Calculated properties

BaNiO2 (Cmcm), 300 K by r²SCAN+U -> median speed of the phonons responsible for heat conduction along the easiest heat-flow direction 3.6 km s⁻¹, median lifetime of heat-carrying phonons along the direction of highest thermal conductivity 2.2 ps
laurionite-type barium hydroxychloride by r2SCAN -> specific heat at constant volume at 298 K 0.410 kJ/(kg K)
SrCaSn (Pnma), holes in the valence band by r²SCAN with spin–orbit coupling (remark: The undoped crystal's own electrons and holes change the coefficient by 10 μV/K or more up to 10¹⁸ per cm³ at 600 K and up to 10¹⁹ at 900 K, and the second set's often at heavier doping and lower temperature too. Those values, of which some even have their sign reversed, hang on the gap, and on giving electrons and holes the same relaxation time. r2SCAN usually makes a gap too narrow. HSE06 gives these bands a gap of 0.64 eV) -> S (600 K, doping 1e+18 cm⁻³) 458 uV/K, S (600 K, doping 1e+19 cm⁻³) 384 uV/K, S (600 K, doping 1e+20 cm⁻³) 199 uV/K, S (600 K, doping 1e+21 cm⁻³) 76 uV/K
BaGa2O4 (Cmc21), at 300 K by r2SCAN -> a-axis phonon thermal conductivity κ_ph 2.4 W/m-K, κ_lat (b axis) 2.2 W/m-K, κ_ph ∥ c 2.5 W/m-K
yttrium carbodiimide (Y2(CN2)3) (C2/m), holes in the valence band by r²SCAN with spin–orbit coupling -> S (300 K, doping 1e+18 cm⁻³) 631 uV/K, S (300 K, doping 1e+19 cm⁻³) 433 uV/K, S (300 K, doping 1e+20 cm⁻³) 238 uV/K, S (300 K, doping 1e+21 cm⁻³) 74 uV/K
rhombohedral aluminium fluoride by r2SCAN -> Fröhlich binding energy for holes 760 meV, large-polaron binding energy for electrons 241 meV
zincblende indium nitride by HSE06 with spin–orbit coupling -> electrical conductivity per relaxation time σ/τ of the undoped material at 300 K 0.00026 ×10¹⁸ per Ω m s, electrical conductivity per relaxation time σ/τ of the undoped material at 600 K 0.068 ×10¹⁸ per Ω m s, electrical conductivity per relaxation time σ/τ of the undoped material at 900 K 0.49 ×10¹⁸ per Ω m s
hexagonal lithium peroxide (P63/mmc) by r2SCAN -> hole polaron coupling constant α 7.1, dimensionless Fröhlich coupling strength for conduction electrons 3.3
FeSbSe (P21/c), negative charge carriers (e⁻) by r²SCAN with spin–orbit coupling (remark: The undoped crystal's own electrons and holes change the coefficient by 10 μV/K or more up to 10¹⁹ per cm³ at 600 K and up to 10²⁰ at 900 K, and the second set's often at heavier doping and lower temperature too. Those values hang on the gap, and on giving electrons and holes the same relaxation time. r2SCAN usually makes a gap too narrow) -> S (300 K, doping 1e+18 cm⁻³) -734 uV/K, S (300 K, doping 1e+19 cm⁻³) -535 uV/K, S (300 K, doping 1e+20 cm⁻³) -338 uV/K, S (300 K, doping 1e+21 cm⁻³) -149 uV/K
AsP3 (Cm), holes in the valence band by r²SCAN with spin–orbit coupling (remark: The undoped crystal's own electrons and holes change the coefficient by 10 μV/K or more up to 10¹⁹ per cm³ at 300 K, up to 10²⁰ at 600 K and up to 10²⁰ at 900 K, and the second set's often at heavier doping and lower temperature too. Those values, of which some even have their sign reversed, hang on the gap, and on giving electrons and holes the same relaxation time. r2SCAN usually makes a gap too narrow. HSE06 gives these bands a gap of 0.55 eV) -> maximum PF/τ at 300 K 9.3 ×10¹⁰ W/(m K² s), maximum PF/τ at 600 K 20 ×10¹⁰ W/(m K² s), maximum PF/τ at 900 K 29 ×10¹⁰ W/(m K² s)
Cr2TiO5 (Cmcm) by r²SCAN+U -> average phonon frequency of the Cr atoms 320 cm⁻¹, average phonon frequency of the Ti atoms 323 cm⁻¹, average phonon frequency of the O atoms 473 cm⁻¹
BiCoTeO6 (P-31c) by r²SCAN+U -> Bi c-axis RMS displacement at 298 K 0.074 angstrom, 298 K rms displacement ⟨u_⊥c²⟩^(1/2) of bismuth atoms 0.076 angstrom, Co c-axis RMS displacement at 298 K 0.067 angstrom, 298 K rms displacement ⟨u_⊥c²⟩^(1/2) of cobalt atoms 0.054 angstrom, Te c-axis RMS displacement at 298 K 0.064 angstrom, 298 K rms displacement ⟨u_⊥c²⟩^(1/2) of tellurium atoms 0.053 angstrom
ZnSnAsP (R3m), holes in the valence band by HSE06 with spin–orbit coupling -> S (600 K, doping 1e+18 cm⁻³) 552 uV/K, S (600 K, doping 1e+19 cm⁻³) 364 uV/K, S (600 K, doping 1e+20 cm⁻³) 186 uV/K, S (600 K, doping 1e+21 cm⁻³) 58 uV/K
CuCo(PO4)2 (P21/m) by r²SCAN+U -> formation energy from the elements -1.78 eV per atom
ordered Cd0.5Zn0.5Te (P3m1), holes in the valence band by r²SCAN with spin–orbit coupling -> S (300 K, doping 1e+18 cm⁻³) 374 uV/K, S (300 K, doping 1e+19 cm⁻³) 193 uV/K, S (300 K, doping 1e+20 cm⁻³) 87 uV/K, S (300 K, doping 1e+21 cm⁻³) 28 uV/K
SrLaON (R3m), 600 K by r2SCAN -> cubic anharmonic force as a percentage of the harmonic force at classical thermal displacements 21, percentage contribution of four-phonon processes to the scattering of heat-carrying phonons 18, coherence contribution to lattice thermal conductivity in percent 12
Ca2SeS (P4/nmm), electrons by HSE06 with spin–orbit coupling -> S (600 K, doping 1e+18 cm⁻³) -582 uV/K, S (600 K, doping 1e+19 cm⁻³) -384 uV/K, S (600 K, doping 1e+20 cm⁻³) -195 uV/K, S (600 K, doping 1e+21 cm⁻³) -61 uV/K
LaY3S6 (P21/m) by r2SCAN -> frequency ω of the strongest infrared-active mode 212 cm⁻¹, infrared intensity I_IR of the strongest IR-active phonon 720 km/mol, total infrared intensity 5594 km/mol, wavenumber of the highest-lying longitudinal polar phonon 359 cm⁻¹
Ba2VO2F5 (P-1), electrons by r²SCAN with spin–orbit coupling (remark: The electrons are so heavy that they may hop rather than move in bands, which the calculation assumes) -> S (600 K, doping 1e+18 cm⁻³) -798 uV/K, S (600 K, doping 1e+19 cm⁻³) -600 uV/K, S (600 K, doping 1e+20 cm⁻³) -400 uV/K, S (600 K, doping 1e+21 cm⁻³) -196 uV/K
LiSrBS3 (Pnma) by r2SCAN (remark: has imaginary modes; without LO-TO splitting) -> highest-frequency Γ mode without LO–TO splitting 844 cm⁻¹
lanthanum oxyselenide (La2O2Se) (P63/mmc) by r2SCAN -> atomic volume 20.9 Å^3/atom [observed: La2O2Se (P-3m1): volume = 20.44 Å³/atom (diffraction)]
LaAg3Se3 (R-3) by r²SCAN with spin–orbit coupling -> a-axis Seebeck coefficient α_a (undoped, T = 900 K) -526 uV/K, Seebeck coefficient S_c of the undoped material at 900 K -556 uV/K
3C-SiC (F-43m) by r2SCAN -> bandgap temperature coefficient dE_g/dT at 300 K -0.17 meV/K, ΔE_g(ZPR) -182 meV, total bandgap shift (zero-point + thermal) at 300 K -206 meV, thermal shift of the energy gap on going from 0 to 300 K -24 meV, mean optical dielectric constant 6.50 [observed: electronic permittivity = 6.52 (3C, 300 K)]
Pb2(HF2)(PF6)F2 (P-1) by r²SCAN and r²SCAN+rVV10 -> ion-clamped dielectric constant 2.57, ionic dielectric constant ε_ion 10.4, n 1.60, optical anisotropy Δn 0.052, reflectance R (hν < E_g) 0.054, electronic polarizability 14.6 Å³ per formula unit
BaSrAg2P2 (P-3m1) by HSE06 -> ion-clamped dielectric constant 9.83, n 3.14, optical anisotropy Δn 0.503, reflectance R (hν < E_g) 0.267, electronic polarizability 26.0 Å³ per formula unit
indium tantalate (InTaO4) (I41md) by r2SCAN -> peak electromechanical coupling k² of the shear thickness mode 0.1 %, maximum effective transverse piezoelectric coefficient e_31,f 0.29 C m⁻², energy-harvesting figure of merit FOM_max 0.25 GPa
GaSe2 (P-1) by HSE06 with spin–orbit coupling -> intrinsic electron or hole concentration at 900 K 3.8e+16 cm^-3
calcium manganese pyrophosphate (CaMnP2O7) (P-1) by r²SCAN+U -> per-axis rms displacement of Ca atoms from equilibrium at 0 K 0.052 angstrom, per-axis rms displacement of Mn atoms from equilibrium at 0 K 0.045 angstrom, per-axis rms displacement of P atoms from equilibrium at 0 K 0.041 angstrom, per-axis rms displacement of O atoms from equilibrium at 0 K 0.059 angstrom
Gd3(BO3)S3 (P-1) by HSE06 -> ion-clamped dielectric constant 5.21, n 2.28, optical anisotropy Δn 0.061, reflectance R (hν < E_g) 0.153, electronic polarizability 23.6 Å³ per formula unit
Y3VO6 (R-3), at 600 K by r²SCAN+U -> frequency at 50% cumulative lattice thermal conductivity for 100 nm grains 77 cm⁻¹, frequency at 90% cumulative lattice thermal conductivity for 100 nm grains 215 cm⁻¹
Cu2MgSiS4 (I-42m) by r2SCAN -> Cu c-axis RMS displacement at 298 K 0.124 angstrom, 298 K rms displacement ⟨u_⊥c²⟩^(1/2) of copper atoms 0.121 angstrom, Mg c-axis RMS displacement at 298 K 0.127 angstrom, 298 K rms displacement ⟨u_⊥c²⟩^(1/2) of magnesium atoms 0.105 angstrom, Si c-axis RMS displacement at 298 K 0.082 angstrom, 298 K rms displacement ⟨u_⊥c²⟩^(1/2) of silicon atoms 0.084 angstrom
CrSnAsO6 (P42nm) by r²SCAN+U -> max. phonon frequency 817 cm⁻¹, ⟨ω_ph⟩ 428 cm⁻¹, θ_D (from mean phonon frequency) 822 K, width of the widest forbidden frequency range between phonon bands 61 cm⁻¹, zero-point energy 79.6 meV atom⁻¹, specific heat at constant volume at 298 K 0.459 kJ/(kg K)